Calculated properties

- BaGeAs (#187), (11-20)-oriented surface, 4.6 Å film: DFT-PBEsol DOS within ~0.2 eV of E_F 0.458 states/eV per atom
- VPt5Ni6 (Immm): DFT (r2SCAN) bulk modulus 249 GPa
- CsRbHOCl (#8): r2SCAN+D4 hole effective mass (harmonic mean over directions) 2.317 m_e
- Hf2Se, (0001) thin film, about 12 Å thick, with Zr for the outermost Hf: DFT-PBEsol average nearest-neighbour interatomic distance 2.691 Å, z_max − z_min of the atomic positions 9.712 Å, separation between a replacement atom and the closest atom in the rest of the thin film 2.683 Å
- Li2YLuPt2Ge2 (#115): ωB97X (remark: doubtful: it includes the strain energy of another functional's geometry) mixing enthalpy with respect to F-43m LiLuPtGe and F-43m LiYPtGe 0.631 meV atom⁻¹
- Ga3Al2P2Sb3 (#8), (010)-oriented surface, 4.1 Å film: PBEsol+D3(BJ) calculated minimum direct band gap 1.535 eV
- VPd2 (#12): DFT-PBEsol (remark: doubtful: it relaxed to a cell whose proportions differ from the given one's by over 8%) mean atomic volume 14 Å3/atom [experimental value: VPd2 (Immm): volume = 14.18 Å³/atom (diffraction)]
- Ba2LaTaO6 (#148): hybrid DFT (HSE06) calculated largest energy gap near the Fermi level 5.189 eV, calculated occupied-unoccupied gap 5.189 eV
- MgYGaS4 (#74), neutral Mg antisite on the Ga site, 28-atom cell: DFT (LDA) (remark: doubtful) total magnetic moment per cell 0.000 μB, largest single-site spin moment (m_max) 0.000 μB
- MnCo2Al3 (#123), (110)-oriented surface, 6.0 Å film: DFT-PBEsol E_vac − E_F 4.9 eV
- Ge2Si (#5), (001)-oriented surface, 12.1 Å film, hydrogen-capped: hybrid DFT (HSE06) calculated minimum direct band gap 2.053 eV, surface energy γ relative to the bulk crystal and gas-phase H2 0.280 J m⁻²
- Ba2WInO6 (#225), Ca substitutional on Ba, 1 in 8: DFT (r2SCAN) (remark: doubtful: the average over energy may be far from the value at the Fermi level itself, and can even change the other way) DOS within ~0.4 eV of E_F 0.578 states/eV per atom
- Sr3Ta2TiO9 (P-3m1), neutral Ti-on-Sr antisite (site 2 of 2), 45-atom cell: r2SCAN+SOC DOS within ~0.4 eV of E_F 0.265 states/eV per atom
- Sc3Pt2Ag3 (P31m), neutral N interstitial, 24-atom cell, from the pure elements: r2SCAN+SOC (remark: doubtful: it includes the strain energy of another functional's geometry) defect formation enthalpy ΔH_f -0.4 eV
- Mg2CuInS4 (#121), (100)-oriented surface, 8.4 Å film: hybrid DFT (HSE06) valence band maximum below the vacuum level 5.8 eV
- AuAg4CuSn4 (#6), Pb substitutional on Sn (next to 4 Ag, 1 Au, 2 Cu and 3 Sn), 25% Pb: TPSS DOS within ~0.4 eV of E_F 0.353 states/eV per atom